Compound  Space group  Case  Method  Result  observed
MgCsH3  Pmmn, orthorhombic  -  HSE06  calculated E_g^dir 4.02 eV  -
Li2KP9  P1, triclinic  -  HSE06  volume per atom 25.2 Å³/atom  -
Th6Rb12Se19  P1, triclinic  -  r2SCAN+rVV10  volume per atom 34.1 Å³/atom  -
BeTaZr2B5  P3m1, trigonal  -  r2SCAN  shear modulus μ 230 GPa; Young modulus 525 GPa  -
CdAl2SiN4  Pnma  -  r2SCAN+rVV10  volume per atom 11.3 Å³/atom  -
ordered Hf0.5Ti0.5O2  Cmmm, orthorhombic  -  HSE06  E_f -3.36 eV per atom  Hf0.5Ti0.5O2 (orthorhombic alpha-PbO2 type, disordered, Pbcn): formation enthalpy = -3.513 eV/atom (powder, 298 K, oxide-melt solution calorimetry with tabulated oxide enthalpies)
Al2SbP  I-42d  -  HSE06+D3  calculated E_g^dir 1.74 eV; calculated E_g (with SOC) 1.64 eV; theoretical density 3.64 g/cm^3; ΔE vs. competing phases 32 meV atom⁻¹  -
Ta2Ca2O7  Imma, orthorhombic  -  r2SCAN  shear modulus μ 98 GPa; Young modulus 243 GPa  -
Sc3CCl3  I4132  -  r2SCAN  E_f -1.80 eV per atom  -
Ga5N4  P3m1, trigonal  (0001)-oriented surface  r2SCAN  surface energy σ 1.09 J/m²  -
IrMg2  I4/mmm, tetragonal  start: r²SCAN  G₀W₀@r2SCAN  τ_e at 2 eV (G₀W₀) 6.5 fs; electron inelastic mean free path λ at 2 eV in the G0W0 approximation 5.6 nm; G0W0 hole lifetime at 2 eV 5.4 fs; G0W0 hole inelastic mean free path at 2 eV 1.4 nm; electron inelastic mean free path λ at 5 eV in the G0W0 approximation 1.9 nm  -
Zn9Cd3Tl8Te16  P1, triclinic  -  r2SCAN  E_f -0.46 eV per atom  -
HfPtS4  P2/m, monoclinic  -  r2SCAN+rVV10  E_f -1.03 eV per atom  -
Li6Pd5As  C2/m  -  r2SCAN  magnetization M 0.00 μB/atom  -
La4Ga6O15  Cm  -  r2SCAN  total (electronic + ionic) dielectric constant 18.0  -
MgGeSb2  I-42d  temperature: 900, bands: hse06, carriers: electrons, doping: 19  strained cells' stresses (r2SCAN+rVV10)  longitudinal elastic constant supplied to AMSET 74 GPa  -